DFT results

formula; symmetry; case; lab value; method; remark; work function φ [eV]
orthorhombic platinum monogermanide; -; (0 1 0) surface plane, film 9.2 angstroms in thickness; -; PBEsol; -; 4.93
Cu4Al; R-3m; (10-11) surface plane, film 9.0 angstroms in thickness; -; PBEsol; -; 4.37
TiVO4; P-42_1m; (1 0 0) surface plane, film 6.8 angstroms in thickness; -; PBEsol; -; 5.36
AuCuSn2; P-3m1; (10-10) surface plane, film 11.0 angstroms in thickness; -; optB88-vdW; -; 4.37
niobium diselenide; P6_3/mmc; freestanding sheet, N = 5 layers; NbSe2 (P63/mmc): work function 5.9 eV; r2SCAN+rVV10; -; 5.79
vanadium disulfide; P6_3/mmc; freestanding sheet, N = 4 layers; -; PBEsol; doubtful; 6.07
NiZn; -; (110)-oriented film, ca. 8 Å thick, outermost zinc exchanged for iron; -; PBE; -; 4.61
beta-tin-type InSb; I-4m2; (100) surface, 9.0 Å film; InSb (F-43m): work function 4.77 eV (300 K, photoelectric emission); revPBE; -; 4.33
ordered Ta0.5Nb0.5As; Imm2; (0 1 0) surface plane, film 5.2 angstroms in thickness; -; LDA; -; 4.73
MoSeTe; Pm; freestanding sheet, thickness 1 layer; -; PBE+D3(BJ); doubtful; 4.62
PtTe; R-3m; (10-11) surface plane, film 10.1 angstroms in thickness; -; PBEsol; -; 4.82
rock-salt ScC; Fm-3m; (001) surface, 9.3 Å film; -; BLYP; -; 3.52
TaS2; -; Cl substituting for S in a sheet, 1 in 24; -; PBE; -; 5.27
NaCr2S4; P2/m; (1 1 0) surface plane, film 11.9 angstroms in thickness; -; PBE; -; 4.91
2H-niobium disulphide; P6_3/mmc; freestanding sheet, N = 4 layers; -; rSCAN; -; 6.29
BiSb3Se4Te2; -; neutral bismuth antisite on the selenium site (site 2 of 4) in a sheet, 20-site supercell; -; r2SCAN; doubtful; 5.00